Simulation summary

crystal, space group, case, theory, remark, result, experiment
O4SnTi, No. 65, "vanadium dopant on a Ti site, 1-in-4 replacement", GGA-PBE, -, total spin magnetic moment of the cell 1 μ_B; largest atomic spin magnetic moment 0.763 μ_B, -
GeSi2C2Sn, Cm, -, SevenNet-0 (machine-learned potential), doubtful: it relaxed to a cell whose proportions differ from the given one's by over 8%, ΘD (elastic) 426.3 K, -
Ni3Pd, -, "film, in (111) orientation,, approximately 8 Å thick", GGA-PBE, -, lattice parameter a 5.155 Å; average nearest-neighbor distance 2.525 Å; geometric thickness (center to center of the outermost atoms) 6.436 Å, -
NiAl (nickel monoaluminide), No. 166, "(11-20) slab, 5.4 Å thick", GGA-PBE, -, workfunction 4.16 eV, "NiAl (Pm-3m): work function = 4.8 eV (single crystal, (110) face)"
MnFe4B2Si, I4/mcm, -, GGA-PBEsol, -, total magnetic moment per atom 0.98 Bohr magnetons per atom, "MnFe4B2Si (alloy, tetragonal Cr5B3 type, I4/mcm): saturation moment per atom = 1.065 μB (5 K, SQUID magnetometry)"
GeO4Si, No. 20, -, HSE06@PBE, -, calculated widest gap in the density of states around EF 6.316 eV; calculated energy gap between occupied and unoccupied states 6.316 eV, -
Ge3SSeTe, No. 156, "(11-20) slab, 5.9 Å thick", WC, doubtful: it includes the strain energy of another functional's geometry, surface energy per unit area 0.54 J/m², -
Cd5Te6Zn, No. 157, "neutral Te vacancy (site 1 of 3), 36-atom host supercell, chemical potentials taken from the elemental phases", GGA-PBEsol, -, formation energy E_f 2.58 eV, -
CN4Ti4V, No. 71, "(001) slab, 7.4 Å thick", GGA-PBE, doubtful: it includes the strain energy of another functional's geometry, surface energy per unit area 2.78 J/m², -
Pb3Si3Sn2, No. 156, "(11-20) slab, 4.4 Å thick", GGA-PBE, -, workfunction 4.04 eV, -
K3Mn2Cl7, I4/mmm, -, GGA-PBE, -, lattice parameter a 5.063 Å; c-axis length 25.61 Å, "a = 5.027, c = 25.325 Å (K3Mn2Cl7 type, tetragonal, X-ray powder diffraction)"
V3Zr, No. 225, -, GGA-PBE, -, V/N 15.6 Å³ per atom, -
GeNiPdSi, No. 31, -, GGA-PBE, -, ΔEf -0.40 eV atom⁻¹, -
CGe2Si2, No. 160, -, PBE+D3(BJ), -, DOS within ~0.4 eV of EF 0.138 states/eV per atom, -
Ba2O6SnZr, No. 123, "Sb dopant on a Sn site, 1-in-4 replacement", GGA-PBEsol, -, calculated widest gap in the density of states around EF 1.274 eV; calculated energy gap between occupied and unoccupied states 0.000 eV, "undoped BaZr0.5Sn0.5O3 (alloy, Pm-3m): band gap = 4.2 eV (UV-vis diffuse reflectance at room temperature)"
O6Pb2SnTi, No. 107, -, GGA-PBE, -, V/N 14.9 Å³ per atom, -